Relaxed structures from a DFT study of F on Se's site in Sb2Se3 (Pnma)

They can include metastable forms and reference structures, such as a clean host or a free molecule. Learned potentials proposed many of the starting structures, and made any amorphous part.

A periodic cell (FSb24Se35, atomic moments summing to 0.5 μB), relaxed in r2SCAN+rVV10 with forces of up to 0.14 eV/Å left:
60
Lattice="0 0 -11.609 0 -11.9659 0 -12.0115 0 0" pbc="T T T"
Sb -4.252 -8.992 -11.212
Sb -4.241 -5.017 -11.189
Sb -4.255 -1.023 -11.24
Se -10.442 -9.017 -10.961
Se -10.459 -5.041 -10.963
Se -10.446 -1.057 -10.969
Se -6.623 -8.964 -10.128
Se -6.642 -4.96 -10.149
Se -6.608 -0.994 -10.12
Sb -11.586 -11.019 -9.597
Sb -11.658 -7.026 -9.62
Sb -11.652 -3.03 -9.616
Se -3.457 -10.973 -9.375
Se -3.456 -6.971 -9.369
Se -3.437 -2.992 -9.375
Se -9.434 -10.992 -8.005
Se -9.497 -7.007 -8.03
Se -9.496 -3.015 -8.038
Sb -5.623 -10.958 -7.91
Sb -5.611 -2.986 -7.852
Sb -5.607 -6.963 -7.78
Se -0.613 -8.993 -7.26
Se -0.643 -4.99 -7.273
Se -0.625 -1.008 -7.278
Se -4.473 -8.972 -6.459
Se -4.446 -4.955 -6.426
Se -4.538 -0.944 -6.422
Sb -10.251 -8.982 -6.213
Sb -10.27 -5.013 -6.234
Sb -10.255 -1.023 -6.232
Sb -1.746 -6.98 -5.355
Sb -1.746 -2.997 -5.351
Sb -1.747 -10.981 -5.333
F -7.561 -11.84 -5.2
Se -7.501 -7.004 -5.173
Se -7.552 -3.109 -5.207
Se -11.372 -10.985 -4.276
Se -11.37 -6.998 -4.308
Se -11.378 -3.009 -4.297
Sb -6.481 -1.032 -3.993
Sb -6.357 -8.976 -3.816
Sb -6.332 -5.027 -3.849
Se -2.52 -8.978 -3.537
Se -2.493 -4.994 -3.538
Se -2.522 -1.005 -3.533
Se -8.532 -8.989 -2.291
Se -8.515 -4.991 -2.257
Se -8.571 -0.961 -2.302
Sb -0.349 -8.962 -1.976
Sb -0.327 -4.966 -1.968
Sb -0.335 -0.98 -1.997
Se -5.34 -10.961 -1.485
Se -5.346 -6.992 -1.515
Se -5.344 -2.956 -1.536
Se -1.504 -10.949 -0.602
Se -1.52 -6.951 -0.61
Se -1.513 -2.973 -0.619
Sb -7.746 -10.959 -0.488
Sb -7.729 -2.987 -0.491
Sb -7.733 -6.971 -0.449

A periodic cell (FSb24Se35, charge +1), relaxed in HSE06 with forces of up to 0.11 eV/Å left:
60
Lattice="0 0 -11.609 0 -11.9659 0 -12.0115 0 0" pbc="T T T"
Sb -4.348 -1.009 -11.323
Sb -4.276 -9 -11.125
Sb -4.201 -4.942 -11.061
Se -10.46 -8.991 -10.96
Se -10.459 -5.032 -10.95
Se -10.457 -1.029 -10.959
Se -6.673 -5.051 -10.288
Se -6.648 -1.001 -10.16
Se -6.659 -8.936 -10.148
Sb -11.547 -10.995 -9.58
Sb -11.62 -7.012 -9.604
Sb -11.603 -3.013 -9.602
Se -3.526 -10.951 -9.419
Se -3.529 -3.013 -9.398
Se -3.502 -6.962 -9.337
Se -9.458 -10.973 -7.967
Se -9.529 -6.995 -7.979
Se -9.52 -2.997 -7.99
Sb -5.649 -10.936 -7.924
Sb -5.644 -6.976 -7.754
Sb -5.674 -2.966 -7.758
Se -0.618 -8.975 -7.251
Se -0.639 -4.977 -7.262
Se -0.624 -0.99 -7.272
Se -4.554 -8.989 -6.464
Se -4.509 -0.968 -6.524
Se -4.492 -4.935 -6.435
Sb -10.29 -8.972 -6.197
Sb -10.309 -4.998 -6.193
Sb -10.297 -1.02 -6.207
Sb -1.75 -10.94 -5.361
Sb -1.743 -6.947 -5.379
Sb -1.74 -2.978 -5.37
Se -7.549 -2.966 -5.212
Se -7.518 -6.944 -5.126
F -7.213 -11.502 -4.875
Se -11.431 -10.968 -4.287
Se -11.409 -6.98 -4.319
Se -11.405 -2.982 -4.308
Sb -6.399 -4.928 -3.87
Sb -6.385 -1.012 -3.822
Se -2.536 -8.95 -3.583
Se -2.514 -4.971 -3.581
Se -2.531 -0.988 -3.579
Sb -6.398 -8.775 -3.548
Se -8.629 -9.053 -2.283
Se -8.548 -4.938 -2.266
Se -8.525 -0.973 -2.283
Sb -0.437 -8.942 -1.979
Sb -0.411 -4.957 -1.986
Sb -0.427 -0.96 -2
Se -5.491 -7.061 -1.713
Se -5.398 -10.962 -1.469
Se -5.384 -2.969 -1.504
Se -1.551 -10.93 -0.614
Se -1.554 -6.936 -0.621
Se -1.541 -2.967 -0.624
Sb -7.819 -6.931 -0.482
Sb -7.761 -2.997 -0.471
Sb -7.785 -11.002 -0.45

A periodic cell (FSb24Se35, net moment 1 μB), relaxed in HSE06:
60
Lattice="0 0 -11.609 0 -11.9659 0 -12.0115 0 0" pbc="T T T"
Sb -4.286 -8.977 -11.244
Sb -4.261 -5.008 -11.196
Sb -4.286 -0.998 -11.248
Se -10.454 -8.99 -10.94
Se -10.475 -5.02 -10.941
Se -10.457 -1.024 -10.94
Se -6.642 -4.938 -10.192
Se -6.618 -8.955 -10.143
Se -6.613 -0.993 -10.144
Sb -11.578 -10.99 -9.586
Sb -11.637 -7.006 -9.605
Sb -11.625 -3.008 -9.599
Se -3.473 -10.965 -9.43
Se -3.499 -6.944 -9.417
Se -3.474 -2.997 -9.425
Se -9.481 -10.967 -7.968
Sb -5.597 -10.955 -7.954
Se -9.521 -6.976 -8.003
Se -9.518 -3 -8.006
Sb -5.584 -2.968 -7.863
Sb -5.591 -6.95 -7.801
Se -0.623 -8.969 -7.254
Se -0.649 -4.964 -7.265
Se -0.628 -0.982 -7.266
Se -4.501 -8.962 -6.486
Se -4.554 -0.949 -6.452
Se -4.469 -4.948 -6.437
Sb -10.294 -8.939 -6.21
Sb -10.307 -4.99 -6.225
Sb -10.282 -0.998 -6.228
Sb -1.734 -10.942 -5.352
Sb -1.737 -6.946 -5.359
Sb -1.731 -2.962 -5.358
F -7.643 -11.95 -5.249
Se -7.515 -6.985 -5.168
Se -7.542 -3.142 -5.188
Se -11.397 -10.956 -4.294
Se -11.391 -6.973 -4.311
Se -11.401 -2.984 -4.297
Sb -6.55 -1.043 -3.982
Sb -6.421 -8.962 -3.836
Sb -6.349 -5.039 -3.817
Se -2.509 -8.948 -3.569
Se -2.491 -4.97 -3.572
Se -2.502 -0.971 -3.568
Se -8.587 -0.947 -2.273
Se -8.519 -8.967 -2.249
Se -8.502 -4.995 -2.234
Sb -0.393 -8.934 -1.989
Sb -0.37 -4.938 -1.992
Sb -0.374 -0.955 -2.004
Se -5.361 -10.941 -1.472
Se -5.363 -6.988 -1.477
Se -5.374 -2.928 -1.547
Se -1.512 -10.925 -0.626
Se -1.519 -6.927 -0.627
Se -1.513 -2.95 -0.638
Sb -7.746 -10.959 -0.493
Sb -7.717 -2.997 -0.496
Sb -7.724 -6.959 -0.443

A periodic cell (FSb24Se35, charge -1), relaxed in HSE06 with forces of up to 0.12 eV/Å left:
60
Lattice="0 0 -11.609 0 -11.9659 0 -12.0115 0 0" pbc="T T T"
Sb -4.264 -8.894 -11.169
Sb -4.307 -4.947 -11.15
Sb -4.272 -1.082 -11.125
Se -10.464 -8.993 -10.955
Se -10.498 -5.014 -10.951
Se -10.496 -1.034 -10.958
Se -6.599 -8.938 -10.082
Se -6.683 -4.924 -10.129
Se -6.62 -1 -10.081
Sb -11.606 -10.987 -9.617
Sb -11.633 -6.999 -9.597
Sb -11.673 -3.02 -9.607
Se -3.452 -10.961 -9.381
Se -3.51 -6.932 -9.336
Se -3.52 -2.988 -9.298
Se -9.51 -10.972 -8.015
Sb -5.607 -10.937 -7.977
Se -9.516 -6.976 -8.015
Se -9.542 -2.986 -8.04
Sb -5.641 -6.986 -7.755
Sb -5.713 -2.973 -7.695
Se -0.615 -8.961 -7.263
Se -0.606 -4.968 -7.276
Se -0.669 -0.986 -7.302
Se -4.507 -8.984 -6.45
Se -4.479 -4.974 -6.418
Se -4.587 -0.883 -6.41
Sb -10.317 -0.984 -6.27
Sb -10.276 -8.912 -6.222
Sb -10.227 -4.927 -6.218
F -7.79 -0.081 -5.559
Sb -1.733 -10.95 -5.353
Sb -1.715 -6.948 -5.391
Sb -1.732 -2.986 -5.385
Se -7.55 -3.206 -5.251
Se -7.505 -7.214 -5.161
Se -11.397 -10.959 -4.297
Se -11.376 -6.972 -4.333
Se -11.398 -2.996 -4.325
Sb -6.507 -0.448 -4.092
Sb -6.401 -5.116 -4.003
Sb -6.22 -9.266 -3.733
Se -2.491 -8.947 -3.585
Se -2.484 -4.976 -3.587
Se -2.5 -0.985 -3.587
Se -8.414 -9.016 -2.264
Se -8.482 -5.01 -2.256
Se -8.522 -0.855 -2.31
Sb -0.378 -8.929 -2
Sb -0.382 -4.941 -1.988
Sb -0.375 -0.948 -2.007
Se -5.31 -2.963 -1.478
Se -5.337 -10.956 -1.388
Se -5.316 -6.941 -1.397
Se -1.522 -10.92 -0.656
Se -1.537 -2.948 -0.651
Se -1.541 -6.934 -0.643
Sb -7.689 -2.989 -0.567
Sb -7.753 -10.97 -0.473
Sb -7.701 -6.954 -0.462

A periodic cell (FSb24Se35, charge +1), relaxed in DD-RSH-CAM with forces of up to 0.16 eV/Å left:
60
Lattice="0 0 -11.609 0 -11.9659 0 -12.0115 0 0" pbc="T T T"
Sb -4.328 -1.009 -11.3
Sb -4.275 -8.985 -11.143
Sb -4.211 -4.934 -11.076
Se -10.462 -8.99 -10.969
Se -10.467 -5.037 -10.961
Se -10.455 -1.036 -10.965
Se -6.685 -5.051 -10.286
Se -6.663 -8.938 -10.153
Se -6.65 -1.004 -10.162
Sb -11.555 -10.998 -9.585
Sb -11.636 -7.013 -9.603
Sb -11.619 -3.018 -9.603
Se -3.511 -10.953 -9.426
Se -3.532 -3.006 -9.393
Se -3.507 -6.962 -9.344
Se -9.459 -10.974 -7.968
Se -9.523 -6.996 -7.989
Se -9.516 -3.002 -7.999
Sb -5.649 -10.934 -7.944
Sb -5.66 -6.974 -7.753
Sb -5.695 -2.961 -7.745
Se -0.624 -8.978 -7.254
Se -0.641 -4.977 -7.259
Se -0.626 -0.987 -7.275
Se -4.558 -8.988 -6.462
Se -4.523 -0.959 -6.51
Se -4.492 -4.933 -6.433
Sb -10.288 -8.965 -6.201
Sb -10.297 -5.002 -6.199
Sb -10.291 -1.031 -6.21
Sb -1.757 -10.941 -5.355
Sb -1.753 -6.952 -5.374
Sb -1.749 -2.975 -5.363
Se -7.547 -2.958 -5.223
Se -7.515 -6.949 -5.14
F -7.145 -11.478 -4.792
Se -11.426 -10.968 -4.289
Se -11.409 -6.978 -4.317
Se -11.404 -2.987 -4.308
Sb -6.394 -4.926 -3.874
Sb -6.362 -1.004 -3.809
Se -2.543 -8.952 -3.574
Sb -6.39 -8.791 -3.558
Se -2.514 -4.971 -3.576
Se -2.533 -0.984 -3.569
Se -8.637 -9.045 -2.287
Se -8.561 -4.945 -2.284
Se -8.526 -0.977 -2.288
Sb -0.423 -8.941 -1.977
Sb -0.398 -4.956 -1.978
Sb -0.407 -0.956 -2.001
Se -5.488 -7.064 -1.718
Se -5.404 -10.961 -1.483
Se -5.384 -2.982 -1.504
Se -1.547 -10.93 -0.605
Se -1.556 -6.936 -0.612
Se -1.539 -2.96 -0.616
Sb -7.828 -6.935 -0.493
Sb -7.766 -3.008 -0.472
Sb -7.792 -11.005 -0.448

A periodic cell (FSb24Se35, net moment 1 μB), relaxed in DD-RSH-CAM with forces of up to 0.34 eV/Å left:
60
Lattice="0 0 -11.609 0 -11.9659 0 -12.0115 0 0" pbc="T T T"
Sb -4.279 -0.998 -11.251
Sb -4.28 -8.977 -11.248
Sb -4.256 -5.009 -11.203
Se -10.472 -5.021 -10.951
Se -10.453 -8.991 -10.949
Se -10.456 -1.026 -10.949
Se -6.641 -4.938 -10.18
Se -6.617 -8.955 -10.132
Se -6.612 -0.993 -10.133
Sb -11.585 -10.991 -9.595
Sb -11.648 -7.007 -9.616
Sb -11.636 -3.009 -9.609
Se -3.474 -10.964 -9.422
Se -3.498 -6.944 -9.408
Se -3.474 -2.998 -9.419
Se -9.48 -10.967 -7.973
Se -9.524 -6.977 -8.009
Se -9.52 -2.999 -8.013
Sb -5.607 -10.956 -7.95
Sb -5.592 -2.965 -7.853
Sb -5.6 -6.952 -7.789
Se -0.622 -8.97 -7.265
Se -0.647 -4.964 -7.275
Se -0.622 -0.981 -7.275
Se -4.502 -8.967 -6.475
Se -4.465 -4.947 -6.428
Se -4.554 -0.943 -6.438
Sb -10.288 -8.94 -6.205
Sb -10.3 -4.989 -6.22
Sb -10.27 -0.997 -6.22
Sb -1.742 -10.943 -5.356
Sb -1.743 -6.947 -5.363
Sb -1.738 -2.961 -5.362
F -7.641 -11.951 -5.26
Se -7.516 -6.995 -5.172
Se -7.546 -3.136 -5.198
Se -11.399 -10.956 -4.282
Se -11.393 -6.973 -4.3
Se -11.403 -2.984 -4.286
Sb -6.547 -1.031 -3.995
Sb -6.408 -8.975 -3.839
Sb -6.342 -5.037 -3.831
Se -2.509 -8.948 -3.561
Se -2.487 -4.97 -3.565
Se -2.5 -0.971 -3.56
Se -8.522 -8.968 -2.259
Se -8.591 -0.945 -2.282
Se -8.505 -4.995 -2.243
Sb -0.383 -8.932 -1.979
Sb -0.359 -4.936 -1.981
Sb -0.363 -0.954 -1.994
Se -5.376 -2.926 -1.562
Se -5.361 -10.942 -1.479
Se -5.365 -6.991 -1.495
Se -1.513 -10.923 -0.616
Se -1.522 -6.925 -0.619
Se -1.515 -2.947 -0.629
Sb -7.752 -10.958 -0.49
Sb -7.723 -2.995 -0.494
Sb -7.73 -6.959 -0.441

A periodic cell (FSb24Se35, charge -1), relaxed in DD-RSH-CAM with forces of up to 0.15 eV/Å left:
60
Lattice="0 0 -11.609 0 -11.9659 0 -12.0115 0 0" pbc="T T T"
Sb -4.258 -8.895 -11.172
Sb -4.302 -4.948 -11.152
Sb -4.267 -1.08 -11.127
Se -10.46 -8.995 -10.963
Se -10.499 -5.015 -10.958
Se -10.494 -1.035 -10.966
Se -6.603 -8.938 -10.078
Se -6.686 -4.926 -10.12
Se -6.623 -0.998 -10.074
Sb -11.61 -10.989 -9.62
Sb -11.645 -7 -9.602
Sb -11.685 -3.02 -9.609
Se -3.45 -10.96 -9.376
Se -3.505 -6.934 -9.33
Se -3.513 -2.989 -9.294
Se -9.5 -10.97 -8.018
Sb -5.618 -10.937 -7.981
Se -9.512 -6.976 -8.024
Se -9.538 -2.985 -8.047
Sb -5.651 -6.987 -7.752
Sb -5.724 -2.974 -7.694
Se -0.618 -8.961 -7.269
Se -0.61 -4.968 -7.284
Se -0.662 -0.984 -7.303
Se -4.507 -8.986 -6.442
Se -4.479 -4.974 -6.41
Se -4.594 -0.877 -6.4
Sb -10.3 -0.983 -6.265
Sb -10.27 -8.912 -6.222
Sb -10.221 -4.929 -6.219
F -7.783 -0.091 -5.558
Sb -1.738 -10.95 -5.352
Sb -1.721 -6.949 -5.39
Sb -1.737 -2.985 -5.383
Se -7.556 -3.208 -5.26
Se -7.506 -7.21 -5.167
Se -11.391 -10.958 -4.289
Se -11.373 -6.971 -4.326
Se -11.395 -2.994 -4.318
Sb -6.509 -0.46 -4.106
Sb -6.39 -5.113 -4.002
Sb -6.213 -9.264 -3.741
Se -2.496 -8.946 -3.578
Se -2.486 -4.976 -3.58
Se -2.504 -0.984 -3.58
Se -8.421 -9.015 -2.275
Se -8.492 -5.007 -2.263
Se -8.536 -0.858 -2.316
Sb -0.367 -8.927 -1.995
Sb -0.37 -4.939 -1.984
Sb -0.363 -0.947 -2.002
Se -5.308 -2.963 -1.481
Se -5.333 -10.957 -1.395
Se -5.314 -6.941 -1.406
Se -1.522 -10.918 -0.647
Se -1.543 -6.932 -0.635
Sb -7.696 -2.986 -0.565
Se -1.537 -2.947 -0.642
Sb -7.759 -10.969 -0.475
Sb -7.705 -6.954 -0.463
